Computed values

Mn$_{6}$AgZnN$_{2}$ (No. 123), +3% strain applied along the [110] axis by PBE -> net magnetization 1.0 Bohr magnetons per atom
Ba$_{2}$ZrPbO$_{6}$ (No. 123), under uniaxial strain of +2% in the [001] direction, other dimensions fixed by r2SCAN -> calculated E$_{g}$ (direct) 0.994 eV
Ca2HfRuO6 (C2/m), on the lattice of Sr2HfRuO6 by vdW-DF2 -> DOS within ~0.2 eV of E$_{F}$ 0.397 states/eV per atom, near-E$_{F}$ spin polarization -99.95 %, largest on-site spin moment 1.391 Bohr magnetons
ordered Sr$_{0.5}$Ca$_{0.5}$ZrO$_{3}$ (No. 65) by rigid-ion Morse (force field) -> V/N 14 Å3/atom
BaCaTi2O6 (P4/mmm), +1.5% biaxial strain in the (001) plane, other dimensions held by PBEsol -> elastic strain energy 7.150 meV atom⁻¹, average in-plane normal stress (+ tensile, − compressive) 6.156 GPa
Fe$_{3}$Ni$_{2}$ (No. 69), under biaxial strain of +1% in the (001) plane by PBEsol -> net magnetization 1.7 Bohr magnetons per atom [experiment: unstrained Fe0.6Ni0.4 (alloy, Fm-3m): saturation moment per atom = 1.78 μB (magnetisation)]
ordered Sn$_{0.25}$Ge$_{0.75}$Te (No. 166), under biaxial strain of +1.6% in the (10-10) plane by PBEsol -> V/N 28 Å3/atom
WMo$_{2}$S$_{4}$TeSe, free-standing 2D crystal, in-plane ε$_{xx}$ = ε$_{yy}$ = +1.5% by GFN1-xTB (tight binding) -> calculated VBM–CBM gap 1.3 eV
ScBN$_{2}$ (No. 187) by LDA -> V/N 13 Å3/atom
LaInSb (No. 109) by AM05 -> DOS within ~0.2 eV of E$_{F}$ 0.435 states/eV per atom
YbReMnSb$_{2}$ (No. 156), under uniaxial strain of +1.5% in the [0001] direction, other dimensions fixed by SCAN (remark: doubtful; 4f moments left out) -> net magnetization 0.5 Bohr magnetons per atom
LuIn$_{2}$GaO$_{6}$ (No. 187) by MACE-MPA-0 (machine-learned potential) -> wavenumber of the lowest-lying optical phonon at the Brillouin zone centre (negative if imaginary) 59.54 cm^-1